Calculated properties

Formula, Symmetry, experimental value, Functional, Result
Sn5S2Te3, R-3m, -, PET-OMAD-S (machine-learned potential), formation energy -0.35 eV per atom
rock-salt SiC, Fm-3m, SiC (R3m): volume = 10.36 Å³/atom (diffraction), PET-OMAD-S (machine-learned potential), volume 8.2 Å³ per atom
Ni2AuSn4, No. 166, -, PBEsol+DMFT, calculated band gap 0.00 eV
Mo4Fe, No. 87, -, PET-OMat-S (machine-learned potential), lowest optical phonon at the zone centre (negative if imaginary) 144.7 cm⁻¹